DFT results

crystal, space group, system, experimental value, method, calculated bandgap energy [eV]
Hf2Pb3O7, I4/mmm, -, -, HSE03, 2.9
Sn3Mg5Rb2, I4/mmm, same cell size and shape as K2Mg5Sn3, -, DFT (LDA), 0.0
cubic PbHfO3, Pm-3m, -, "PbHfO3 (perovskite, Pbam): band gap = 3.4 eV (optical measurement)", DFT-PBE, 2.4
GeGaSbTe4, -, 2D sheet, -, DFT-HSE06, 0.0